When Na3CuFe4O8 (P1, triclinic) is calculated with r²SCAN, the calculated Eg^dir is 1.33 eV. When TaOCl2 (C2/m, monoclinic) is calculated with HSE06, the calculated Eg^dir is 1.91 eV. We ran r²SCAN on Rb2Li2PbO4 (C2/m, monoclinic) and found that its calculated Eg^dir is 2.23 eV. When CsBaBiThO6 (F-43m, cubic) is calculated with HSE06, the calculated Eg^dir is 3.38 eV. When Tl2HgSe4 (I-42d, tetragonal) is calculated with HSE06, the calculated Eg^dir is 1.41 eV. We ran HSE06 on Mg3CdS4 (R-3m, rhombohedral) and found that its calculated Eg^dir is 3.31 eV, its calculated density is 3.57 g/cm³ and its energy relative to competing phases is 46 meV/atom. We ran r2SCAN+U on CoRuBr6 (C2, monoclinic) and found that its calculated Eg^dir is 0.16 eV. When MgZrF6 (Fm-3m, cubic) is calculated with HSE06, the calculated Eg^dir is 9.15 eV. We ran r2SCAN+U on MgNiP2O7 (C2, monoclinic) and found that its calculated Eg^dir is 4.47 eV. We ran r2SCANh on TiO2 (Pnma, orthorhombic) and found that its calculated Eg^dir is 4.71 eV, its calculated density is 2.72 g/cm³ and its energy relative to competing phases is 69 meV/atom. When TiO2 (anatase, I41/amd) is measured, the smallest direct gap is 3.98 eV (experiment quoted from earlier work). When TiO2 (rutile, P42/mnm) is measured, the density is 4.24 g/cm³ (specific gravity of mineral). We ran HSE06 on BiBO3 (P6322, hexagonal) and found that its calculated Eg^dir is 4.29 eV. When Cs2AgFeBr6 (R-3m) is calculated with r2SCAN+rVV10, the calculated Eg^dir is 0.49 eV. We ran PBE on monoclinic BiSbO4 (C2/c) and found that its calculated Eg^dir is 2.42 eV. We ran r2SCAN+rVV10 on YScSe3 (Pnma, orthorhombic) and found that its calculated Eg^dir is 0.58 eV. We ran HSE06 on Rb2HgF2 (P4/nmm, tetragonal) and found that its calculated Eg^dir is 2.29 eV. When LiBe2BS4 (Pmn21) is calculated with PBE, the calculated Eg^dir is 3.60 eV. When LiSrSb (Pnma, orthorhombic) is calculated with r2SCAN+rVV10, the calculated Eg^dir is 1.00 eV. We ran HSE06 on Ba2Mo2O7Br2 (C2/m, monoclinic) and found that its calculated Eg^dir is 0.47 eV, its calculated density is 4.81 g/cm³ and its energy relative to competing phases is 167 meV/atom. When Ba5O2S3 (I4/mmm) is calculated with HSE06, the calculated Eg^dir is 1.45 eV. We ran HSE06 on Li2SrP4O12 (C2) and found that its calculated Eg^dir is 7.42 eV and its energy relative to competing phases is 42 meV/atom. When delafossite CuGaO2 is calculated with HSE06, the calculated Eg^dir is 3.82 eV. As measured, CuGaO2 (Pna21) has a band gap of 1.47 eV (powder, diffuse reflectance absorption edge). We ran HSE06 on Li2MoO4 (C2/c, monoclinic) and found that its calculated Eg^dir is 4.77 eV. We ran HSE06 on S2O4Cl2 (P1, triclinic) and found that its calculated Eg^dir is 5.38 eV. We ran HSE06 on LuO(OH) (Pnma, orthorhombic) and found that its calculated Eg^dir is 5.58 eV. When Co2TeO6 (P42/mnm, tetragonal) is calculated with r2SCAN+U+rVV10, the calculated Eg^dir is 1.65 eV. When La2BiH3 (P-3m1, trigonal) is calculated with r2SCANh, the calculated Eg^dir is 1.77 eV, the calculated band gap including spin-orbit coupling is 1.04 eV, the calculated density is 7.14 g/cm³ and the energy relative to competing phases is 36 meV/atom. We ran r2SCAN+rVV10 on Pb2ScTaO6 (R3, rhombohedral) and found that its calculated Eg^dir is 3.41 eV. When LiLu2CuTe4 (P3m1, trigonal) is calculated with HSE06, the calculated Eg^dir is 2.03 eV. When TlBiTe2 (R-3m, rhombohedral) is calculated with HSE06, the calculated Eg^dir is 0.68 eV. We ran r2SCAN+U on Mn7Al2O10 (P1) and found that its calculated Eg^dir is 1.66 eV. We ran HSE06 on Mn2Sb3O10 (C2/m) and found that its calculated Eg^dir is 0.80 eV. When In2AsP (P-4m2) is calculated with HSEsol, the calculated Eg^dir is 0.89 eV, the calculated density is 5.30 g/cm³ and the energy relative to competing phases is 6 meV/atom.